First-principles data

| Crystal | Space group | System | Method | Result | expt. |
|---|---|---|---|---|---|
| Na2IrF6 | P-31m | +1% biaxial strain in the (0001) plane | mBEEF | theoretical band gap 0.56 eV | - |
| zirconium disulphide (ZrS₂) | R3̄m, no. 166 | - | rev-vdW-DF2 | density 3.788 g/cm³; mean distance to the nearest neighbour 2.566 Å; lattice constant a 3.656 Å; lattice constant c 35.29 Å; mean distance from the Zr site to its 6 nearest neighbours 2.566 Å | ZrS2 (hexagonal, P-3m1): density = 3.87 g/cm³ |
| AgCuHgSnTe₄ | I4̄, no. 82 | +1.5% uniaxial strain along [100] | DFT-PBEsol | energy relative to the unstrained cell 0.618 meV/atom; uniaxial stress, positive in tension 0.446 GPa | - |
| intermetallic Ti₂Nb₃Ru₅ | P4/mmm, no. 123 | at 2.5 GPa | DFT (r2SCAN) | density of states within about 0.2 eV of the Fermi level 0.866 states/eV per atom | - |
| C₃₀H₂₀ | P1̄, no. 2 | at 1 GPa | HISS | theoretical band gap 2.22 eV | - |
| ordered RbAu₃Sn₀.₅Ge₀.₅ | R3m, no. 160 | - | DFT (r2SCAN) | theoretical smallest direct gap 0.245 eV | - |
| ordered GaTe₀.₅Se₀.₅ | P6₃mc, no. 186 | - | GW (G₀W₀@HSE06) | theoretical band gap 1.75 eV | GaTe0.5Se0.5 (alloy, monoclinic, C2/m): band gap = 1.8 eV (nanostructure, photoluminescence) |
| ordered Bi₂Se₁.₅Te₁.₅ | R3m, no. 160 | +2.4% uniaxial strain along [11-20] | HSE06+D3 | mean transverse strain -0.788 % | - |